Crystal & Symmetry & Case & Functional & Remark & Result & experimental value \\
\hline
ordered Zr0.5Ti0.5Si2 & F222, no. 22 & - & SCAN & - & density of states within about 0.2 eV of the Fermi level 0.329 states/eV per atom & - \\
Pb4MgSnTe6 & P-3m1, no. 164 & - & MACE-MPA-0 (machine-learned potential) & - & volume 33.5 Å³ per atom & - \\
tetragonal SiS2 & I-42d, no. 122 & - & DFT-PBE & - & lattice constant a 5.640 Å; lattice constant c 8.717 Å; density 2.209 g/cm³; mean distance to the nearest neighbour 2.152 Å; shortest distance from S to its first shell of neighbours 2.152 Å; longest distance from S to its first shell of neighbours 2.152 Å & a = 5.42, c = 8.718 Å (diffraction); SiS2 (orthorhombic, Ibam): density 2.02 g/cm³ \\
GeTe & P6_3/mmc, no. 194 & - & WC & - & density of states within about 0.2 eV of the Fermi level 0.137 states/eV per atom; shear modulus (Hill average) 30.96 GPa; Young's modulus (Hill average) 78.44 GPa; energy relative to the R3m structure 71.16 meV/atom & GeTe (R3m): shear modulus 23.4 GPa (ultrasonic pulse-echo time of flight), Young's modulus 50.9 GPa (resonant ultrasound spectroscopy at room temperature) \\
delta′-NbN & P6_3/mmc, no. 194 & - & AM05 & - & formation energy -1.31 eV per atom & NbN (hexagonal): formation enthalpy -56.8 kcal/mol, or -1.23 eV/atom \\
AuPb2 & I4/mcm, no. 140 & - & EAM (force field) & doubtful: it relaxed to a cell whose proportions differ from the given one's by over 8% & volume 26.3 Å³ per atom & volume 25.13 Å³/atom (diffraction) \\
Nb3Sn & Pm-3m & - & rSCAN & doubtful & mean Fermi velocity 3.033 10⁵ m/s & - \\
NaNiO2 & P-1, no. 2 & - & DFT-PBEsol & - & volume 9.8 Å³ per atom & NaNiO2 (C2/m): volume 9.98 Å³/atom (diffraction) \\
AgVO3 & Fd-3m, no. 227 & - & DFT-PBEsol & - & calculated band gap 0.48 eV & - \\
ordered Hf0.2Ti0.8N & Immm, no. 71 & at 16 GPa & DFT-PBE & - & density of states within about 0.2 eV of the Fermi level 0.386 states/eV per atom & - \\
ordered Cd0.5Zn0.5S & P3m1, no. 156 & - & GLLB-SC & - & electron effective mass 0.19 electron masses & - \\
CuPt-ordered Ga0.5Al0.5As & R3m, no. 160 & at 2 GPa & GFN1-xTB (tight binding) & - & volume 22.1 Å³ per atom & - \\
MgSi3 & P-6m2, no. 187 & - & DFT-PBE & - & formation energy 0.38 eV per atom & - \\
CuInMn2O6 & C2/c & - & PBE+U & - & formation energy -1.66 eV per atom & - \\
HfSi2C2Sn & P3m1, no. 156 & - & PET-MAD-S 1.6 (machine-learned potential) & - & formation energy 0.11 eV per atom & - \\
4H-ZnS & P6_3mc, no. 186 & - & DFT (LDA) & without LO-TO splitting & highest zone-center phonon 348 cm⁻¹ & ZnS (F-43m): highest zone-centre phonon 276.9 cm⁻¹ (inelastic neutron scattering at room temperature) \\
ordered Sc0.5Ga0.5N & R-3m, no. 166 & +0.5% biaxial strain in the (0001) plane & DFT-PBEsol & - & energy relative to the unstrained cell 0.811 meV/atom; mean in-plane stress, positive in tension 2.535 GPa & - \\
GaB2N2Sb & Cm, no. 8 & - & HSE06@PBE & - & calculated smallest direct gap 0.500 eV & - \\
B2NAs & P3m1 & - & GFN1-xTB (tight binding) & - & volume 9.8 Å³ per atom & - \\
RuPdSn8 & I-4c2 & - & SevenNet-0 (machine-learned potential) & - & elastic constant C44 7.22 GPa; Poisson's ratio (Hill average) 0.412; longitudinal speed of sound in a polycrystal 2.980 km/s; transverse speed of sound in a polycrystal 1.151 km/s; elastic Debye temperature 134.4 K & - \\
Sc2AlN3 & P-3m1, no. 164 & -1.6% uniaxial strain along [0001] & GW (G0W0@PBE) & doubtful: the result may have an error that comes from the set-up or the analysis & calculated smallest direct gap 2.918 eV & - \\
Y3Au3Sb4 & I-43d & +1.2% biaxial strain in the (001) plane & DFT-PBEsol & - & calculated smallest direct gap 0.741 eV & - \\
MgLa2TiO6 & P21/c & +1.6% uniaxial strain along [100] & DFT-PBEsol & - & electron effective mass 2.03 electron masses & - \\
V3CrO8 & C2/m, no. 12 & -1.5% biaxial strain in the (100) plane & PET-OMat-S (machine-learned potential) & - & energy relative to the unstrained cell 3.122 meV/atom; mean in-plane stress, positive in tension -3.783 GPa & - \\